{"formula": "full-Heusler TaRu2Ga", "xc": "LDA", "V/N [A^3/atom]": 14.1}
{"formula": "InAlP2", "sg": "P3m1", "xc": "PBEsol", "V/N [A^3/atom]": 22.8}
{"formula": "BeZnS2", "sg": "P3m1, #156", "xc": "PBEsol", "static dielectric constant": 8.1}
{"formula": "B2 muriate of potash", "sg": "Pm-3m, #221", "xc": "PBEsol0", "calculated VBM–CBM gap [eV]": 7.07, "lab value": "KCl (rocksalt, Fm-3m): band gap = 8.4 eV"}
{"formula": "rock-salt ZnO", "sg": "Fm-3m", "case": "at 12 GPa", "xc": "PBEsol", "cell parameter a [Å]": 4.195, "mass density [g/cc]": 7.324, "⟨dNN⟩ [Å]": 2.097, "minimum first-shell coordination distance d_min of O [Å]": 2.097, "longest O–neighbour distance in the first coordination sphere [Å]": 2.097, "(V − V0)/V0 [%]": -5.469, "lab value": "ZnO (rock salt, Fm-3m) at ambient pressure: density = 6.91 g/cm³; ZnO (rock-salt (NaCl), Fm-3m): a = 4.28 Å (metastable, retained after pressure release, energy-dispersive X-ray diffraction)"}
{"formula": "Pd2AuAgSn", "sg": "P3m1, #156", "xc": "PET-MAD-S 1.6 (machine-learned potential)", "V/N [A^3/atom]": 19.0}
{"formula": "PbS (lead sulphide)", "sg": "Fm-3m, #225", "case": "in the unit cell of PbSe", "xc": "PBEsol", "calculated VBM–CBM gap [eV]": 0.53, "lab value": "unstrained PbS (Fm-3m): band gap = 0.4 eV (298 K)"}
{"formula": "c-boron monophosphide", "case": "uniaxial strain ∥ [001]: +1.6%", "xc": "GFN1-xTB (tight binding)", "V/N [A^3/atom]": 12.1, "lab value": "unstrained BP (F-43m): volume = 11.77 Å³/atom (diffraction)"}
{"formula": "HfNiGe", "sg": "F-43m, #216", "case": "-3.6% (001) biaxial strain, out-of-plane dimension fixed", "xc": "WC", "remark": "doubtful", "CBM effective mass [m₀]": 0.63}
{"formula": "Ba2CuO2Cl", "sg": "R-3m, #166", "xc": "PBEsol", "V/N [A^3/atom]": 24.2, "lab value": "volume = 24.99 Å³/atom (diffraction)"}
{"formula": "TaWMoRh", "sg": "F-43m, #216", "xc": "MACE-MPA-0 (machine-learned potential)", "formation energy [eV per atom]": -0.06}
{"formula": "LiSnP", "sg": "P4/nmm, #129", "xc": "RPBE+D3", "V/N [A^3/atom]": 22.1}
{"formula": "RuO2 (ruthenium oxide)", "sg": "P42/mnm, #136", "case": "+1% equibiaxial strain in (001)", "xc": "PBEsol", "cell parameter a [Å]": 4.511, "cell parameter along the c axis [Å]": 3.069, "mass density [g/cc]": 7.078, "⟨dNN⟩ [Å]": 1.946, "minimum first-shell coordination distance d_min of Ru [Å]": 1.946, "longest Ru–neighbour distance in the first coordination sphere [Å]": 1.975, "lab value": "unstrained RuO2 (rutile, P42/mnm): a = 4.497, c = 3.105 Å; unstrained RuO2 (tetragonal, P42/mnm): density = 6970 kg/m³, or 6.97 g/cm³ (298 K)"}
{"formula": "HfPdSi", "sg": "F-43m", "xc": "r2SCAN", "CBM effective mass [m₀]": 0.68}
{"formula": "cubic boron monoarsenide", "sg": "F-43m, #216", "xc": "AM05", "mean high-frequency relative permittivity": 9.798, "directionally averaged long-wavelength refractive index": 3.130, "ne − no": 0.000, "lab value": "refractive index = 3.04 (zincblende, at 908 nm)"}
{"formula": "rock-salt zirconium monocarbide", "xc": "r2SCAN", "D(E) averaged from about 0.4 eV below to about 0.4 eV above EF [states/eV per atom]": 0.143, "unscreened plasma energy averaged over polarisation directions [eV]": 3.220, "orientationally averaged ρλ figure of merit [10⁻¹⁶ Ω m²]": 32.36}
{"formula": "rutile stannic oxide", "case": "-3% equibiaxial strain in (001)", "xc": "PBEsol", "C33 [GPa]": 410.2, "C44 [GPa]": 101.9, "strain energy [meV per atom]": 21.63, "average in-plane normal stress (+ tensile, − compressive) [GPa]": -9.449, "VRH Poisson's ratio": 0.331, "lab value": "unstrained SnO2 (P42/mnm): C33 = 449.6 GPa (single crystal), Poisson's ratio = 0.29 (single crystal, Voigt-Reuss-Hill average of ultrasonic elastic constants); unstrained SnO2 (cassiterite (rutile structure), P42/mnm): C44 = 103.1 GPa (298 K)"}
{"formula": "antifluorite dipotassium sulfide", "case": "at 1.5 GPa", "xc": "PBEsol+D3(BJ)", "V/N [A^3/atom]": 29.3, "lab value": "K2S (Fm-3m) at ambient pressure: volume = 33.65 Å³/atom (diffraction)"}
{"formula": "ZrIr3", "sg": "Pm-3m, #221", "case": "in the unit cell of TiIr3", "xc": "vdW-DF2", "C44 [GPa]": 214.5, "VRH Poisson's ratio": 0.285, "polycrystalline longitudinal elastic wave velocity vl [km s⁻¹]": 5.474, "transverse elastic wave velocity in the polycrystal [km s⁻¹]": 3.002, "ΘD (elastic) [K]": 398.2}
{"formula": "Na2HF", "sg": "P4/mmm", "xc": "PET-OMAD-S (machine-learned potential)", "transverse elastic wave velocity in the polycrystal [km s⁻¹]": 3.577, "ΘD (elastic) [K]": 497.1}
{"formula": "Zr2MoC", "sg": "P63/mmc, #194", "xc": "PBEsol", "V/N [A^3/atom]": 15.9}
{"formula": "beta-PdZn", "sg": "P4/mmm, #123", "xc": "r2SCAN", "D(E) averaged from about 0.2 eV below to about 0.2 eV above EF [states/eV per atom]": 0.210, "mean Fermi velocity ⟨vF⟩ [10⁵ m/s]": 11.12, "unscreened plasma energy averaged over polarisation directions [eV]": 7.396, "basal-plane Drude plasma energy ħω_p [eV]": 6.365, "Drude ħω_p (c-axis component) [eV]": 9.115, "orientationally averaged ρλ figure of merit [10⁻¹⁶ Ω m²]": 11.03}
{"formula": "GaAlO3", "sg": "R3m, #160", "case": "+1% (0001) biaxial strain, out-of-plane dimension fixed", "xc": "HSE06@PBE", "calculated VBM–CBM gap [eV]": 3.49, "lab value": "GaAlO3 (alloy, R-3c): band gap = 6.45 eV (film, XPS energy-loss onset)"}
{"formula": "NiIn2", "sg": "I4/mcm, #140", "xc": "MACE-MPA-0 (machine-learned potential)", "C44 [GPa]": 27.75, "VRH Poisson's ratio": 0.291, "polycrystalline longitudinal elastic wave velocity vl [km s⁻¹]": 3.744, "transverse elastic wave velocity in the polycrystal [km s⁻¹]": 2.032, "ΘD (elastic) [K]": 253.5}
{"formula": "NiCu2In", "sg": "F-43m, #216", "case": "in the unit cell of NiCu2Al", "xc": "LDA", "calculated VBM–CBM gap [eV]": 0.00}
{"formula": "AgAuSn2", "sg": "P-3m1", "xc": "PBEsol", "C13 [GPa]": 54.70, "C33 [GPa]": 143.7, "C44 [GPa]": 30.04, "unscreened plasma energy averaged over polarisation directions [eV]": 7.221, "basal-plane Drude plasma energy ħω_p [eV]": 7.690, "Drude ħω_p (c-axis component) [eV]": 6.177}
{"formula": "tetragonal CsAuCl3 perovskite", "xc": "PBEsol", "remark": "doubtful", "CBM effective mass [m₀]": 0.17}
{"formula": "Cu2Al3", "sg": "P-3m1, #164", "case": "+2% equibiaxial strain in (0001)", "xc": "WC", "D(E) averaged from about 0.2 eV below to about 0.2 eV above EF [states/eV per atom]": 0.282}
{"formula": "rock-salt ScS", "sg": "Fm-3m", "case": "+1.5% uniaxial strain along [110]", "xc": "PET-MAD-S 1.6 (machine-learned potential)", "V/N [A^3/atom]": 17.8, "lab value": "unstrained ScS (Fm-3m): volume = 17.23 Å³/atom (diffraction)"}
{"formula": "Ta3NbC2", "sg": "P3m1", "xc": "r2SCAN", "formation energy [eV per atom]": -0.70}
{"formula": "rock-salt RbBr", "sg": "Fm-3m", "case": "at 4.5 GPa", "xc": "rSCAN", "V/N [A^3/atom]": 34.0, "lab value": "RbBr (Fm-3m) at ambient pressure: volume = 40.65 Å³/atom (diffraction)"}
{"formula": "rock-salt PbSe", "sg": "Fm-3m", "xc": "r²SCAN+rVV10", "calculated smallest direct gap [eV]": 0.563, "lab value": "smallest direct gap = 0.29 eV (rocksalt, 300 K, direct)"}